formula & space group & system & method & remark & result & lab value \\
\hline
Si2C & I41/amd & - & r2SCAN & - & formation energy 0.17 eV/atom & - \\
SrMgGe3 & Cmcm & (001) surface, 4.0 Å film & HSE06 & - & computed band gap 0.00 eV & - \\
WMn$_3$O$_6$ & No. 146 & neutral Mn vacancy (site 2 of 3), simulation box of 40 atoms & HSE06 & - & computed widest gap near the Fermi level 2.693 eV; computed gap between filled and empty levels 2.693 eV; net spin moment of the cell 17 μB; largest spin moment on one atom 4.429 μB & - \\
ZrAuZn2 & F-43m & Cd substituting for Zn (next to 4 Au and 4 Zn), 1 in 16 & r2SCAN & - & density of states within about 0.4 eV of the Fermi level 0.325 states/eV per atom & - \\
VIr6Rh & P4/mmm & neutral Ir-on-V antisite, 32-atom cell & HISS & - & density of states within about 0.4 eV of the Fermi level 0.664 states/eV per atom & - \\
SnAgNi$_2$ & - & (100)-cut slab, film thickness ca. 9 Å, {0001} surface in the underlying hexagonal setting, Ge substitution at the outermost Sn positions & vdW-DF2 & - & work function 4.65 eV & - \\
MnMg$_2$Se$_3$ & No. 44 & (100) surface plane, film thickness 4.2 Å & r2SCAN & not the ground state & largest spin moment on one atom 4.406 μB & - \\
Ga$_2$InAs$_2$Sb & No. 119 & (100) surface plane, film thickness 4.2 Å & r2SCAN & - & ionization energy 5.07 eV & - \\
PtV$_8$ & No. 139 & - & PBEsol & - & elastic constant C33 297.2 GPa; elastic constant C44 59.77 GPa; Poisson's ratio (Hill average) 0.352; longitudinal speed of sound in a polycrystal 6.042 km/s; transverse speed of sound in a polycrystal 2.885 km/s; elastic Debye temperature 409.8 K & - \\
Al$_4$NiRh$_2$ & No. 166 & (10$\bar{1}$1) surface plane, film thickness 14.1 Å & HSE06 & - & work function 4.14 eV & - \\
NbTiC & No. 160 & (11$\bar{2}$0) surface plane, film thickness 4.6 Å & HSE06 & - & work function 3.18 eV & - \\
tetragonal silicon(IV) sulfide & - & Se substitutional on Si, 1 of 8 replaced & SevenNet-0 (machine-learned potential) & - & substitution energy 3.01 eV & - \\
AlCoTi$_2$ & No. 160 & - & EAM (force field) & doubtful: it relaxed to a cell whose proportions differ from the given one's by over 8% & shear modulus (Hill average) 36.28 GPa; Young's modulus (Hill average) 97.00 GPa; elastic constant C11 171.3 GPa; elastic constant C12 79.11 GPa; elastic constant C13 58.89 GPa; elastic constant C33 158.1 GPa & - \\
ordered YIn$_{0.2}$Al$_{0.8}$ & No. 123 & (110) surface plane, film thickness 7.6 Å & PBEsol & - & surface energy 1.25 J/m2 & - \\
Ca2BiF & P21/c & (001) surface, 10.3 Å film & vdW-DF3-opt1 & - & ionization energy 4.27 eV & - \\
ScSbSe3 & - & sheet & r2SCAN & - & lattice constant a 3.909 Å; lattice constant b 7.037 Å; height between the outermost atoms 6.615 Å & - \\
AsS$_2$ & No. 4 & - & r2SCAN+rVV10 & - & formation energy -0.20 eV/atom & - \\
In$_3$PtPd$_2$Ti$_3$ & No. 189 & - & r2SCAN+SOC & - & density of states within about 0.4 eV of the Fermi level 0.466 states/eV per atom; largest spin moment on one atom 0.546 μB; largest orbital moment on one atom, in size 0.007 μB & - \\
IrScLiSb & No. 216 & - & PET-OMAD-S (machine-learned potential) & - & volume 16.2 Å³/atom & - \\
Sc4BiS2 & P21/m & neutral Bi-on-Sc antisite (4-fold site), 28-atom cell & r2SCAN & - & mean outward shift of the defect site's first shell of neighbours 0.240 Å; largest shift of a host atom 0.560 Å & - \\
SrBaGe$_3$ & No. 15 & - & GAM & - & density of states within about 0.4 eV of the Fermi level 0.531 states/eV per atom & - \\
In$_2$NaI$_3$ & No. 71 & (001) surface plane, film thickness 14.3 Å & PBEsol & - & ionization energy 4.91 eV & - \\
WMoS4 & Cm & Se substituting for S (site 1 of 4), 1 in 24 & GFN1-xTB (tight binding) & doubtful: it relaxed to a cell whose proportions differ from the given one's by over 8% & computed widest gap near the Fermi level 1.431 eV; computed gap between filled and empty levels 1.431 eV & undoped WMoS4 (alloy, P63/mmc): band gap = 1.4 eV (photoluminescence at ambient conditions) \\
InAgAu$_2$Y$_3$Mg$_2$ & No. 8 & Pd substitutional on Au, 1 of 6 replaced & PBEsol & - & substitution energy 0.12 eV & - \\
PtAg3 & Pm-3m & Fe substituting for Ag, 8.33% Fe & r2SCAN & - & mean distance from the doped site to its 12 nearest neighbours 2.820 Å; change in volume per atom -1.242 % & - \\
InMg$_4$Sr$_2$Ge$_3$ & No. 115 & neutral Mg-on-Ge antisite defect (4-fold site), pure-element reservoirs, 30-atom supercell & r2SCAN & - & formation energy 0.56 eV & - \\
Fe$_3$CaO$_4$ & No. 221 & - & rSCAN & doubtful: it includes the strain energy of another functional's geometry & energy of mixing from CaO and FeO in the Fm-3m structure 116.1 meV/atom & - \\
W3VS7Se & Pm & neutral S vacancy (site 4 of 7), 24-atom cell, from the pure elements & TM & doubtful: it includes the strain energy of another functional's geometry & formation energy 3.48 eV & - \\
IrAsTe & No. 14 & (001) surface plane, film thickness 12.4 Å & LDA & - & electron affinity 4.82 eV & - \\
SnNa$_2$I$_2$Cl$_2$ & No. 65 & - & PET-OMat-S (machine-learned potential) & - & formation energy -1.34 eV/atom & - \\
PtCo & No. 160 & (11$\bar{2}$0) surface plane, film thickness 5.3 Å & BEEF-vdW & doubtful: it includes the strain energy of another functional's geometry & surface energy 1.91 J/m2 & - \\
ordered Hf$_{0.5}$Zr$_{0.5}$Se$_{1.5}$Te$_{0.5}$ & No. 12 & neutral Se vacancy (next to 2 Hf and 1 Zr), pure-element reservoirs, 36-atom supercell & PBEsol & doubtful: it includes the strain energy of another functional's geometry & formation energy 2.82 eV & - \\